{"compound": "WMoTe4", "space_group": "P-6m2", "method": "rev-vdW-DF2", "remark": "doubtful", "direction-averaged hole mass m_h (harmonic mean) [m_e]": 1.427}
{"compound": "perovskite strontium ferrate(IV)", "method": "PW91", "total magnetic moment per atom [μB per atom]": 0.69, "experimental value": "saturation moment per atom = 0.7 μB (in a saturating field, 4 K, pulsed-field magnetization along [111])"}
{"compound": "chromium(II,III) fluoride", "space_group": "C2/c, #15", "method": "HSEsol", "largest local magnetic moment (spin contribution) [Bohr magnetons]": 3.751, "experimental value": "ordered moment = 3.59 μB (for Cr, the larger of two sites', assigned to Cr²⁺, at 2 K, by neutron diffraction, on a powder)"}
{"compound": "α-quartz silica", "space_group": "P3221, #154", "system": "biaxially strained by +2% in the (0001) plane", "method": "LDA", "cell volume per atom [Å³ per atom]": 12.1, "experimental value": "unstrained SiO2 (P3221): volume = 12.55 Å³/atom (diffraction)"}
{"compound": "TiZrHf2N4", "space_group": "P2/m, #10", "system": "biaxially strained by +2% in the (001) plane", "method": "PET-OMat-S (machine-learned potential)", "strain energy E_s [meV/atom]": 11.29, "half-trace of the in-plane stress tensor (compression negative) [GPa]": 7.935}
{"compound": "magnesium oxide", "system": "under 4.5 GPa pressure", "method": "TPSS", "average electron effective mass [m_e]": 0.37}
{"compound": "Ga5In2P7", "space_group": "R3m, #160", "method": "GFN1-xTB (tight binding)", "cell volume per atom [Å³ per atom]": 23.3}
{"compound": "ordered Mg0.75Zn0.25O", "space_group": "P3m1, #156", "method": "MACE-MPA-0 (machine-learned potential)", "bulk modulus B_0 [GPa]": 122}
{"compound": "B4Ge", "space_group": "R-3m, #166", "method": "MACE-MPA-0 (machine-learned potential)", "cell volume per atom [Å³ per atom]": 9.6}
{"compound": "NaPd3", "space_group": "I4/mmm", "system": "+1% biaxial strain in the (001) plane", "method": "PBEsol", "lattice constant a [angstrom]": 3.980, "c-axis length [angstrom]": 7.807, "D_calc [g/cm3]": 9.192, "mean nearest-neighbour distance [angstrom]": 2.787, "smallest first-neighbour distance of palladium [angstrom]": 2.787, "longest Pd–neighbour distance in the first coordination sphere [angstrom]": 2.814}
{"compound": "Mn2GaAlIn2", "space_group": "P4mm", "method": "r²SCAN", "remark": "not the ground state", "D_calc [g/cm3]": 6.493, "mean nearest-neighbour distance [angstrom]": 2.683, "lattice constant a [angstrom]": 4.185, "c-axis length [angstrom]": 6.368, "avg. NN distance at the In site (9 neighbors) [angstrom]": 2.914}
{"compound": "Sn2ZnCuO6", "space_group": "R3, #146", "method": "SevenNet-l3i5 (machine-learned potential)", "cell volume per atom [Å³ per atom]": 11.8}
{"compound": "Mo2WZrS8", "space_group": "Pmm2, #25", "system": "+1% strain applied along the [100] axis", "method": "PBE+D3(BJ)", "longest S–neighbour distance in the first coordination sphere [angstrom]": 2.557, "mean ε_trans [%]": -0.192}
{"compound": "strontium oxide", "space_group": "P63/mmc, #194", "system": "fixed BaO cell", "method": "PBEsol", "mean nearest-neighbour distance [angstrom]": 2.711, "avg. NN distance at the Sr site (6 neighbors) [angstrom]": 2.711}
{"compound": "AlMg7", "space_group": "P-6m2, #187", "method": "PBEsol", "E_f [eV per atom]": 0.02}
{"compound": "BiCu3", "space_group": "Fm-3m, #225", "method": "r²SCAN", "cell volume per atom [Å³ per atom]": 15.9}
{"compound": "ZnSn2CdO4", "space_group": "Imm2, #44", "system": "under 3 GPa pressure", "method": "r2SCAN+D3(BJ)", "average electron effective mass [m_e]": 0.77}
{"compound": "TiRu", "space_group": "Pm-3m, #221", "system": "fixed RuAl cell", "method": "r2SCAN+rVV10", "near-Fermi-level density of states (DOS, window half-width ≈ 0.2 eV) [states/eV per atom]": 0.224, "mean Fermi velocity ⟨v_F⟩ [10⁵ m/s]": 8.242}
{"compound": "ZrTa2C3", "space_group": "C2/m", "system": "+0.75% biaxial strain in the (001) plane", "method": "PBEsol", "cell volume per atom [Å³ per atom]": 11.6}
{"compound": "TiCrCN", "space_group": "R3m, #160", "system": "biaxially strained by -3% in the (0001) plane", "method": "optB88-vdW", "remark": "doubtful", "largest local magnetic moment (spin contribution) [Bohr magnetons]": 0.951}
{"compound": "LaYAl2O6", "space_group": "I-42m", "method": "r²SCAN", "lattice constant a [angstrom]": 5.272, "c-axis length [angstrom]": 7.549, "D_calc [g/cm3]": 5.980, "mean nearest-neighbour distance [angstrom]": 1.998, "smallest first-neighbour distance of aluminum [angstrom]": 1.887, "longest Al–neighbour distance in the first coordination sphere [angstrom]": 1.899}
{"compound": "MgFeO2", "space_group": "Pmmm", "system": "+0.5% biaxial strain in the (001) plane", "method": "LDA", "total magnetic moment per atom [μB per atom]": 0.00}
{"compound": "ordered In1.5Ga0.5O3", "space_group": "R3, #146", "system": "biaxially strained by +2% in the (0001) plane", "method": "PBE", "remark": "doubtful", "strain energy E_s [meV/atom]": 9.362}
{"compound": "MnHfNi2O6", "space_group": "R3, #146", "system": "fixed Ni2HfTiO6 cell", "method": "RPBE", "total magnetic moment per atom [μB per atom]": 0.70}